First-principles data

CrPTe3 in C2/m | HSE06 hybrid DFT | computed band gap: 0.32 eV
Cu2Mg3O5 in C2/m | r2SCAN+U | computed band gap: 1.68 eV
Li4Ca2MgSi2N6 in C2/m | r2SCANh | computed band gap: 4.54 eV
Cu2MgSiTeSe3 in Cm | HSE06 hybrid DFT | computed band gap: 1.79 eV
palmierite-type Sr3V2O8 | r2SCANh | computed band gap: 5.07 eV [experiment: band gap 3.45 eV (powder, 295 K, UV-visible diffuse reflectance)]
NaBeSb in P63/mmc | an optimally tuned hybrid with spin-orbit coupling | computed band gap: 1.49 eV
AgCdAlTe3 in Cm | DD-r2SCANH with spin-orbit coupling | computed band gap: 1.51 eV
Cu3Mo2O8(OH)2 in P-1 | r2SCAN+U | computed band gap: 1.29 eV
BiInSe3 in R3m | HSE06 hybrid DFT | computed band gap: 1.22 eV [experiment: BiInSe3 (alloy, R-3m): band gap 0.85 eV (film, optical)]
DyICl2 in C2/m | rev-vdW-DF2 (remark: 4f levels left out) | computed band gap: 3.31 eV
AuSbF6 in R-3 | PBE0 | computed band gap: 3.43 eV
HoMnAl in Imma | r2SCAN meta-GGA (remark: 4f levels left out) | computed band gap: 0.00 eV
Ag2Al2SeS3 in C2 | HSE06 hybrid DFT | computed band gap: 2.96 eV
beta-HgS in F-43m | B3LYP | computed band gap: 0.42 eV [experiment: HgS (F-43m): optical gap 0.54 eV (film, absorption edge from transmission and reflection)]
ScNb2O6 in P42/mnm | HSE06 hybrid DFT | computed band gap: 0.00 eV
ferrocolumbite (FeNb2O6) | HSE06 hybrid DFT | computed band gap: 2.00 eV [experiment: optical gap 2.08 eV (columbite, Fe2+ to Nb5+ charge-transfer transition)]
ordered Sn0.25Ge0.75O2 in P3221 | HSE06 hybrid DFT | computed band gap: 4.66 eV
Ti3SnO8 in P2 | G0W0 with spin-orbit coupling | computed band gap: 4.16 eV
BiClF2 in Cmcm | HSE06 hybrid DFT | computed band gap: 4.54 eV
RbCO2N5 in Cc | DD-r2SCANH with spin-orbit coupling | computed band gap: 6.23 eV
ScSbS3 in Pnma | r2SCAN meta-GGA | computed band gap: 1.71 eV
L21 YAg2In | r2SCAN meta-GGA | computed band gap: 0.00 eV
Ag2HgSiTe4 in I-42m | r2SCAN+rVV10 | computed band gap: 0.23 eV
Nd6NpO12 in R-3 | HSE06 hybrid DFT (remark: 4f levels left out) | computed band gap: 3.69 eV